{"compound": "tetragonal LaIrP", "space_group": "I41md, tetragonal", "system": "(110) facet, 7.3 Å thick film", "method": "DFT-r2SCAN", "mean nearest-neighbour (NN) spacing [Å]": 2.534, "distance between the top and bottom atomic planes of the slab [Å]": 5.708, "minimum atomic pair distance r_min [Å]": 2.268}
{"compound": "hexagonal WMoS2Se2", "space_group": "P-6m2, hexagonal", "system": "Bi-on-S substitution, substitution level 1/8", "method": "PBE+D3(BJ)", "calculated largest Eg near the Fermi energy [eV]": 0.711, "calculated gap between the highest occupied and lowest unoccupied levels [eV]": 0.000, "measured": "WMoS2Se2 (alloy, P63/mmc): optical gap 1.74 eV (nanostructure, UV-Vis absorbance)"}
{"compound": "In2GaSe4", "space_group": "P3m1", "method": "rVV10", "remark": "doubtful: it includes the strain energy of another functional's geometry", "formation energy per atom [eV per atom]": -0.43}
{"compound": "LaCu2In", "system": "(110) film, about 7 Å thick, with Pd for the outermost In", "method": "DFT-PBEsol", "D(E) averaged from about 0.2 eV below to about 0.2 eV above EF [states/eV per atom]": 0.468}
{"compound": "α-LiBi", "system": "(110) facet, 14.2 Å thick film", "method": "optB86b-vdW", "workfunction [eV]": 3.95}
{"compound": "KNaMg2F6", "space_group": "P4/mmm", "method": "DFT-PBEsol", "cell parameter a [Å]": 3.950, "cell parameter along the c axis [Å]": 7.897}
{"compound": "fluorite-type strontium dichloride", "space_group": "Fm-3m, cubic", "system": "Ca-on-Sr substitution, substitution level 1/16", "method": "DFT-r2SCAN", "ΔE_sub [eV]": 0.55}
{"compound": "Sn2SSe", "system": "2D form", "method": "DFT (LDA)", "remark": "doubtful", "ionization potential (IP) [eV]": 4.71}
{"compound": "ThCr2Si2-type BaRh2As2", "space_group": "I4/mmm, tetragonal", "system": "(101) facet, 7.7 Å thick film", "method": "DFT-PBEsol", "surface energy σ [J/m2]": 0.88}
{"compound": "monoclinic ScGaYAlN4", "space_group": "Pm, monoclinic", "method": "DFT (LDA)", "formation energy per atom [eV per atom]": -1.50}
{"compound": "In4Se3S", "space_group": "P3m1", "system": "Cl substituting for S, 1 in 4", "method": "PBE+D3(BJ)", "remark": "doubtful: the moment doesn't fit the electron count, so bands are partly filled on this k-mesh", "M_tot per cell [μ_B]": 0.556, "largest single-site spin moment (m_max) [μ_B]": 0.048}
{"compound": "SnGeSSe3", "system": "2D form", "method": "PBEsol+D3", "remark": "doubtful", "EA [eV]": 5.33}
{"compound": "technetium", "system": "slab cut parallel to the (0001) plane, thickness ~9 Å, W replacing the outermost Tc atoms", "method": "DFT-PBE", "mean nearest-neighbour (NN) spacing [Å]": 2.699, "separation of the outermost nuclei along the surface normal [Å]": 6.797, "dNN between a substituted site and the rest of the film [Å]": 2.827}
{"compound": "rhombohedral In2SeS", "space_group": "R3m, rhombohedral", "system": "2D form, 4 monolayers", "method": "DFT (LDA)", "direction-averaged hole mass mh (harmonic mean) [m_0]": 3.417}
{"compound": "wurtzite indium monoantimonide", "system": "(11-20) facet, 4.6 Å thick film", "method": "DFT-r2SCAN", "mean nearest-neighbour (NN) spacing [Å]": 2.788, "distance between the top and bottom atomic planes of the slab [Å]": 2.911, "minimum atomic pair distance r_min [Å]": 2.788}
{"compound": "monoclinic CuIn2", "space_group": "C2/m, monoclinic", "system": "(010) facet, 8.6 Å thick film", "method": "optB86b-vdW", "workfunction [eV]": 4.19}
{"compound": "tetragonal aurous iodide", "space_group": "P42/ncm, tetragonal", "system": "Te-on-I substitution, +3% equibiaxial strain parallel to (001), Te doping level 12.5%", "method": "HSE03", "calculated largest Eg near the Fermi energy [eV]": 1.480, "calculated gap between the highest occupied and lowest unoccupied levels [eV]": 0.000, "M_tot per cell [μ_B]": 1, "largest single-site spin moment (m_max) [μ_B]": 0.366}
{"compound": "PbSn3O4", "space_group": "Pmm2", "system": "sheet, 1 layer", "method": "PBE+D3(BJ)", "mean nearest-neighbour (NN) spacing [Å]": 2.222, "separation of the outermost nuclei along the surface normal [Å]": 2.434, "cell parameter a [Å]": 4.082, "length of lattice vector b [Å]": 7.284}
{"compound": "rhombohedral Hg2SeTe", "space_group": "R3m, rhombohedral", "system": "Ga-on-Hg substitution (next to 3 Se and 1 Te), substitution level 1/14", "method": "DFT-PBEsol", "ΔE_sub [eV]": -0.26}
{"compound": "monoclinic Ga2HfMoO8", "space_group": "Cm, monoclinic", "method": "DFT-r2SCAN", "effective mass of electrons [m_0]": 2.15}
{"compound": "HfZrO4", "space_group": "I41/a", "system": "(110) surface, 7.1 Å film", "method": "vdW-DF-cx", "ionization potential (IP) [eV]": 5.75}
{"compound": "orthorhombic ZrTiSi4", "space_group": "F222, orthorhombic", "system": "Hf-on-Zr substitution, 25% Hf doping", "method": "DFT-PBE", "D(E) averaged from about 0.4 eV below to about 0.4 eV above EF [states/eV per atom]": 0.353}
{"compound": "rhombohedral zinc tin diarsenide", "space_group": "R3m, rhombohedral", "system": "neutral Zn vacancy, 28-atom supercell, referenced to the pure elements", "method": "DFT-PBEsol", "ΔEf [eV]": 2.01}
{"compound": "Mg2Al3InS8", "space_group": "R-3m", "method": "PET-OMAD-S (machine-learned potential)", "mean atomic volume [Å^3/atom]": 19.5}